Simulation summary

We ran r²SCAN on CePtAl (space group Pnma) and found that its cell volume per atom is 20.9 Å^3/atom. In experiments on it, the volume is 20.89 Å³/atom (diffraction).

When HgCd₂O₃ (space group C2/m) is calculated with r²SCAN, the enthalpy of formation is -0.96 eV/atom.